First-principles data

At the GGA-PBEsol level, GaZn₂Ti₃ (space group P4/mmm) (remark: without LO-TO splitting) shows a highest optical phonon frequency at Γ of 264 cm⁻¹.

At the r2SCAN+D4 level, cupric sulfate (space group P2₁/m) (remark: not the ground state) shows a maximum site-projected spin moment of 0.671 μ_B. Measurements on CuSO4 (Pnma) find an ordered moment of 0.83 μB (for Cu, 4.2 K).

According to HSE06+D3(BJ), TaAlSe₃S (space group C2/m) (remark: doubtful: it includes the strain energy of another functional's geometry) has a mixing energy relative to AlTaS₄ and AlTaSe₄ in the P2/m structure of 1.443 meV atom⁻¹.

At the GAM level, the Sc₂S₂Se(100) surface (space group Immm) (slab thickness = 7.4 Å) shows an electron affinity (EA) of 3.9 eV.

According to r²SCAN, Rh on the Si site (RhSi) in β-lutetium disilicate (with 16.7% rhodium) has a cell spin magnetic moment of 1 μ_B and a maximum site-projected spin moment of 0.502 μ_B.

At the DFT-LDA level, a two-dimensional crystal of manganous bromide (space group P6₃mc) (1 monolayer) shows an ionization energy of 6.0 eV.

According to HSE, a neutral Sn-on-Pd antisite defect (SnPd) (site 2 of 3) in Sn₃Pd₄Sr₂As (space group P4̄m2) (30 atoms/cell) has a density of states within about 0.4 eV of the Fermi energy of 0.373 states/eV per atom.

According to SevenNet-l3i5 (machine-learned potential), the Zr₃Ca₂O₈(100) surface (space group C2/m) (slab thickness = 10.5 Å) has a specific surface energy of 0.6 J m-2.

At the r²SCAN level, Mn2Co8Al5In (space group P2/m) shows a V/N of 12 A^3/atom.

At the optB88-vdW level, Au₄Ca₅Ge (space group P4/mmm) shows a density of states within about 0.2 eV of the Fermi energy of 0.580 states/eV per atom.

At the optB88-vdW level, Cu₄AuSc₅ (space group P4/mmm) shows a density of states within about 0.2 eV of the Fermi energy of 0.738 states/eV per atom.

According to DFT-LDA, a two-dimensional crystal of Mo₂SSeTe₂ (space group Cm) (2 ML) (remark: doubtful) has an ionization energy of 5.4 eV.

At the HSE level, the L12 AgPd₃(311) surface (slab thickness = 10.6 Å) (remark: doubtful: it includes the strain energy of another functional's geometry) shows a specific surface energy of 1.4 J m-2.

According to WC, MgSrO₂ (space group P3₁21) has a mh* (harmonic average over directions) of 3.362 m_e.

At the GGA-PBEsol level, the (100) surface of Mn4CuO8 (space group C2/m) (7.6 Å film) shows a maximum site-projected spin moment of 3.298 μ_B.

According to GGA-PBEsol, the FeCr₄Nb₅(110) surface (space group P4/mmm) (slab thickness = 8.6 Å) has a magnetization M of 0.2 μB per atom.

According to TASK, a neutral vacancy on the Mg sublattice (VMg) in Mg₂GeSe₄ (space group I4̄2m) (35 atoms/cell) has a cell spin magnetic moment of 2 μ_B and a maximum site-projected spin moment of 0.253 μ_B.

At the r²SCAN level, ordered Ba₀.₅Ca₀.₅O (space group P4/mmm) shows a G_Hill of 48.94 GPa, a Young's modulus (Voigt–Reuss–Hill average) of 124.0 GPa, a mixing energy relative to BaO and CaO in the Fm3̄m structure of 207.9 meV atom⁻¹, a Poisson's ratio (Voigt–Reuss–Hill average) of 0.267, a speed of sound (longitudinal, polycrystalline) of 5.650 km s⁻¹ and a polycrystalline transverse sound velocity of 3.187 km s⁻¹.

According to MACE-MPA-0 (machine-learned potential), InAl₇Pt₆Si (space group P1) has a V/N of 16 A^3/atom.

At the optB86b-vdW level, a neutral vacancy on the N sublattice (VN) (next to 2 Al and 2 Ga) in AlGaScN₃ (space group Cmc2₁) (24 atoms/cell) shows a calculated largest spacing between adjacent energy levels near the Fermi level of 1.536 eV and a calculated HOMO-LUMO gap of 0.000 eV.

At the r2SCAN+D3(BJ)-ATM level, the InPdSr(101̄0) surface (space group P6̄2m) (slab thickness = 19.6 Å) shows a work function of 2.5 eV.

According to r²SCAN, As on the Cu site (AsCu) in Cu₂La₂O₅ (space group Pbam) (1 of 8 replaced) has a density of states within about 0.4 eV of the Fermi energy of 0.198 states/eV per atom.

According to GGA-PBEsol, AlPt₇ (space group Fm3̄m) has a density of states within about 0.4 eV of the Fermi energy of 0.973 states/eV per atom.

At the GGA-PBEsol level, MgZnSn2As4 (space group I-4) shows a calculated HOMO-LUMO gap of 0.144 eV.

According to r²SCAN, V2WPd12 (space group I4/m) has a formation energy of -0.2 eV per atom.

At the r²SCAN level, the Ga₃InP₂As₂(010) surface (space group Cm) (slab thickness = 4.0 Å) shows a nearest-neighbor distance averaged over all atoms of 2.349 angstrom, a vertical distance between the film's topmost and bottommost nuclei of 2.737 angstrom and a shortest nearest-neighbor distance of 2.283 angstrom.

At the GGA-PBEsol level, a neutral vacancy on the H sublattice (VH) (6-fold site) in La₂PoH₄ (space group R3̄m) (49 atoms/cell) shows a cell spin magnetic moment of 1 μ_B and a maximum site-projected spin moment of 0.049 μ_B.

According to GGA-PBEsol, SrSiS₃ (space group Pm3̄m) has a bulk modulus B of 77 GPa.

According to GGA-PBEsol, P on the O site (PO) (4-fold site) in TaBiBa₂O₆ (space group C2/m) (1 of 18 replaced) has a calculated largest spacing between adjacent energy levels near the Fermi level of 2.023 eV and a calculated HOMO-LUMO gap of 0.030 eV. When TaBiBa2O6 (R-3) is measured, the band gap is 3.2 eV (film, 40 nm, optical absorption).

According to CAM-B3LYP, Fe on the S site (FeS) (site 1 of 3) in zirconium trisulphide (space group P2₁/m) (with 8.33% iron) has a calculated largest spacing between adjacent energy levels near the Fermi level of 4.010 eV, a calculated HOMO-LUMO gap of 4.010 eV, a cell spin magnetic moment of 2 μ_B and a maximum site-projected spin moment of 2.722 μ_B. Experiment gives undoped ZrS3 (monoclinic, P21/m) an optical gap of 2.17 eV (single crystal, optical transmission).

According to GGA-PBEsol, a neutral vacancy on the As sublattice (VAs) (site 2 of 3) in AlGaAsSb (space group P1) (relative to the pure elements, supercell of 36 atoms) has an E_f of 3.4 eV.

According to HSE, the FeBaSi₃(100) surface (space group I4mm) (slab thickness = 12.7 Å) has a calculated bandgap energy of 0.0 eV.